DFT results

Sc2 Se1 Te2 (P-6m2), ε_biax = -1% in the (0001) plane / PBE / volume 30.3 Å³/atom
Al1 Pr1 Sn1 (I41md), ε_biax = +1.5% in the (001) plane / PBE / volume 27.0 Å³/atom
nickel monosilicide (NiSi) (Cmmm) / PBE / volume 11.5 Å³/atom; vs observed: NiSi (Pnma): volume 12.15 Å³/atom (diffraction)
Ga2 N1 P1 (P-4m2), under 2 GPa / PBE+D4 / volume 15.3 Å³/atom
Sc2Cr2Fe2O9 (Pbam) / PBE+U / volume 11.9 Å³/atom
Li2MgHg (Fm-3m) / PET-MAD-S 1.6 (machine-learned potential) / volume 17.6 Å³/atom
C2 Na2 Pt1 (P-3m1) / TPSS / volume 18.6 Å³/atom
Co1 Fe4 Ni2 (R-3m) / EAM (force field) / volume 11.5 Å³/atom
Cd1 Si1 Ti2 (Pmmm) / r2SCAN / volume 16.4 Å³/atom
Ge1 O7 Sc2 Si1 (Cm) / r2SCAN / volume 12.0 Å³/atom
Ge1 Ni3 Pt1 Si3 (Pm), ε_biax = +1.5% in the (010) plane / PBEsol / volume 13.1 Å³/atom
Al1 B1 N1 Sb1 (Pmm2), under 12 GPa / LDA / volume 12.8 Å³/atom
Be3HgS2Te2 (R3m) / PBE / volume 21.5 Å³/atom
4H-carborundum (P63mc), ε_biax = -1.6% in the (0001) plane / PBEsol+D3(BJ) / volume 10.0 Å³/atom; vs observed: unstrained SiC (24-layer polytype, R3m): volume 10.37 Å³/atom (diffraction)
Ag1 Br2 F2 Sb1 (P4mm) / PBE+D3(BJ) / volume 21.1 Å³/atom
Mg1 O2 Zn1 (Pmc21), uniaxial strain ε = +2% along [100] / r2SCAN / volume 11.9 Å³/atom